LDA predicts that chalcopyrite ZnGeAs2 (I-42d) has an atomic volume of 21.7 Å³ per atom. Experiment gives ZnGeAs2 (I-42d) a volume of 22.40 Å³/atom (diffraction).

AM05+U predicts that O3-NaCoO2 has an atomic volume of 9.3 Å³ per atom.

r2SCAN gives TiNbSiC (P-3m1) an atomic volume of 13.4 Å³ per atom.

HSEsol predicts that GaAlB3N5 (R3m) (+0.75% biaxial strain in the (0001) plane) has an atomic volume of 7.8 Å³ per atom.

r2SCAN predicts that rhombohedral KYSSe (R3m) has an atomic volume of 27.4 Å³ per atom.

optB88-vdW gives rhombohedral Ti3Te5Se (R3) an atomic volume of 27.6 Å³ per atom.

Stillinger-Weber (force field) gives tetragonal ordered Zn0.5Hg0.5S (P-4m2) an atomic volume of 22.3 Å³ per atom.

vdW-DF2 gives orthorhombic Zn2Cd3SSe4 (Imm2) an atomic volume of 28.9 Å³ per atom.

HSE06 gives Al2O3 (Pbcn) an atomic volume of 8.3 Å³ per atom. Measurements on Al2O3 (R-3c) find a volume of 8.53 Å³/atom (diffraction).

r2SCAN+D3(BJ) gives rhombohedral Ti3S3Se2Te (R3) an atomic volume of 21.5 Å³ per atom.

B3PW91 gives chalcopyrite AgGaSe2 (I-42d) an atomic volume of 25.3 Å³ per atom. Experimentally, it has a volume of 24.26 Å³/atom (diffraction).

HSE06+D3(BJ) gives Ti3S3SeTe2 (P31m) an atomic volume of 20.6 Å³ per atom.

PBEsol predicts that trigonal TiNbNi2Zn2 (P-3m1) has an atomic volume of 13.1 Å³ per atom.

PBEsol predicts that Mg3ZnO4 (Pmmm) (+1.2% biaxial strain in the (001) plane) has an atomic volume of 9.6 Å³ per atom.

r2SCAN+D3(BJ) predicts that Ca4Cl3FAt4 (I-42m) has an atomic volume of 30.0 Å³ per atom.

r2SCAN+D4 gives monoclinic ordered CdBr0.75Cl1.25 (Pm) an atomic volume of 26.8 Å³ per atom.

PET-MAD-S 1.6 (machine-learned potential) predicts that orthorhombic LuIn2S4 (Imma) has an atomic volume of 24.6 Å³ per atom.

PET-OMAD-S (machine-learned potential) predicts that Ti2MoAl (Fm-3m) has an atomic volume of 15.4 Å³ per atom.

r2SCAN+D3(BJ) predicts that Al2NP (R3m) (-2.4% biaxial strain in the (0001) plane) has an atomic volume of 14.2 Å³ per atom.

HISS gives NbIrZn (P-6m2) an atomic volume of 15.0 Å³ per atom.

PET-OMAD-S (machine-learned potential) predicts that rhombohedral In2Ga2AlAs5 (R3m) has an atomic volume of 25.0 Å³ per atom.

vdW-DF-cx predicts that SrBi2O6 (P-31m) has an atomic volume of 16.6 Å³ per atom. In the lab, it shows a volume of 15.77 Å³/atom (diffraction).

r2SCAN gives rhombohedral In2NAs (R3m) an atomic volume of 21.5 Å³ per atom.

r2SCAN+rVV10 predicts that cubic NbSnO4 (P213) has an atomic volume of 14.3 Å³ per atom.